Simulation summary

We ran r²SCAN on AgBSi (P63/mmc) (at 7.5 GPa) and found that its density of states within about 0.2 eV of the Fermi level is 0.137 states/eV per atom.
We ran GGA-PBE on ZrSiO4 (P2/c) (at 3 GPa) and found that its longest distance from O to its first shell of neighbours is 1.790 Å and its change in volume is -1.795 %.
When SiC (P63/mmc) (under 10 GPa pressure) is calculated with WC, the volume is 8.2 Å³/atom. As measured, SiC (24-layer polytype, R3m) at ambient pressure has a volume of 10.37 Å³/atom (diffraction).
We ran r²SCAN on NaVOF3 (C2/m) and found that its magnetic moment is 0.17 μB/atom.